DFT results

Pd2GeSi (P4/mmm) | PBE | volume per atom: 15.5 Å³/atom
half-Heusler ScPdSb (F-43m) | PBEsol | volume per atom: 20.7 Å³/atom
monoclinic indium(II) telluride (#12) | PBEsol | volume per atom: 30.2 Å³/atom; vs observed: InTe (Fm-3m): volume 29.22 Å³/atom (diffraction)
tetragonal ScMn2AlC (#123) | r2SCAN | volume per atom: 15.0 Å³/atom